Simulation summary

Compound & Symmetry & Theory & Remark & Result & observed \\
\hline
cubic palladium(II) fluoride & Fd-3m & PBE & - & formation energy per atom -1.01 eV/atom & PdF2 (P42/mnm): formation enthalpy = -495 kJ/mol, or -1.71 eV per atom (at 298 K, by solution calorimetry) \\
LuAgTe2 & P-421m & r²SCAN+rVV10 & - & ρ 7.96 g/cm^3; E_hull (compound itself excluded from the hull) 5 meV per atom; cohesive energy E_c 4.19 eV/atom & LuAgTe2 (trigonal, CuScS2 type, P3m1): density = 8.06 g/cm³ (X-ray) \\
monoclinic AcSn2Br7 & P2_1 & r²SCAN+rVV10 & - & ρ 5.36 g/cm^3; E_hull (compound itself excluded from the hull) 28 meV per atom; cohesive energy E_c 3.54 eV/atom & - \\
MgMnMoO4 & Imm2 & r²SCAN & - & total magnetic moment per atom 0.00 Bohr magnetons per atom & - \\
tetragonal BaTcSi & P4/nmm & optB86b-vdW & - & calculated band gap 0.00 eV & - \\
tetragonal Ti5AlSn2 & I4/mcm & r²SCAN & - & calculated band gap 0.00 eV & - \\
trigonal KCu2MoF6 & P312 & r²SCAN+U & - & total magnetic moment per atom 0.00 Bohr magnetons per atom & - \\
hexagonal Ho5Tl4 & P6_3/mcm & PBE & 4f moments left out & total magnetic moment per atom 0.00 Bohr magnetons per atom & - \\